Simulation summary

- Rb4TeSe (P21/m): r²SCAN+rVV10 density 3.68 g/cm³, energy above competing phases 5 meV/atom, cohesive energy 2.65 eV/atom
- RhMo2 (P21/m): r2SCAN meta-GGA formation energy -0.05 eV per atom
- GaNi2Si (P21/m): DFT (PBEsol) formation energy -0.48 eV per atom
- AuLa6Te5 (P-3m1): r²SCAN+D4 volume 33.4 Å³ per atom
- Hf21Te6Se8 (Imm2), no spin: r²SCAN+rVV10 density 10.85 g/cm³, cohesive energy 5.97 eV/atom, states at Fermi level 0.345 per eV per atom
- BaLu2O4 (Cmcm): r2SCAN meta-GGA shear modulus 66 GPa, Young's modulus 170 GPa
- (11-20)-oriented RuCa3LiO6 surface (R-3c): r2SCAN meta-GGA adsorption energy of H on an anion -0.86 eV
- Al2InP3 (Cc): r2SCAN meta-GGA density 3.28 g/cm³, energy above competing phases 3 meV/atom, cohesive energy 3.91 eV/atom
- Nb2Si3Te (P4mm): r2SCAN meta-GGA density 6.45 g/cm³, energy above competing phases 104 meV/atom, cohesive energy 5.31 eV/atom, states at Fermi level 0.15 per eV per atom
- ZnCu2NiSb2 (I212121): r²SCAN+rVV10 calculated band gap 0.00 eV
- Mg3NF3 (Pm-3m): G0W0 from r²SCAN calculated least direct gap by G0W0 with spin-orbit coupling 7.11 eV, calculated excess of the least direct gap over the band gap by G0W0 with spin-orbit coupling 0.00 eV
- MgCsTeBr (P-42m): a hybrid's calculation of manganese's light (HSE06 ΔSCF on r²SCAN+U's structure, scaled to measurement) energy of Mn²⁺'s emission 2.25 eV
- (1 1 0)-oriented epsilon-FeSi surface (P213), spin-unpolarized: DFT (PBEsol) surface energy 2.81 J/m²
- Os3CaNa4O12 (P3): r2SCAN meta-GGA shear modulus 38 GPa, Young's modulus 96 GPa
- Hf3Sc2Li2N6 (R-3m): r2SCAN meta-GGA density 8.52 g/cm³, energy above competing phases 8 meV/atom, cohesive energy 6.36 eV/atom, states at Fermi level 0.15 per eV per atom
- PtGe2O6 (Pbcn): r2SCAN meta-GGA volume 9.7 Å³ per atom
- Ti5Li4O12 (C2/c): HSE06 hybrid DFT volume 10.3 Å³ per atom
- Ru2NbPr (P4/mmm): r2SCAN meta-GGA volume 18.7 Å³ per atom
- (1 0 1)-oriented CoHoSi surface (Pnma): RPBE adsorption energy of C by RPBE 2.27 eV
- Sr4Sb6O19 (I23): a learned potential, on slabs that it relaxed and DFT didn't mean surface energy of the equilibrium shape, from slabs that a learned potential relaxed and DFT didn't 1.50 J/m², share of the equilibrium shape on its main form of face, from slabs that a learned potential relaxed and DFT didn't 46 %, flatness of the equilibrium shape, from slabs that a learned potential relaxed and DFT didn't 1, elongation of the equilibrium shape, from slabs that a learned potential relaxed and DFT didn't 1, sphericity of the equilibrium shape, from slabs that a learned potential relaxed and DFT didn't 0.97
- VZr6Br11 (P-1): r²SCAN+rVV10 volume 28.9 Å³ per atom
- (0 0 1)-oriented V2O5·3H2O surface (P1): r²SCAN+rVV10 semilocal ionisation energy 8.91 eV, semilocal electron affinity 7.19 eV
- cubic AlSb: HSE06 with spin-orbit coupling where it matters, at 300 K density-of-states mass of the holes in HSE06 0.61 mₑ
- Sc3KO4 (R-3m): DFT (PBEsol) formation energy -2.94 eV per atom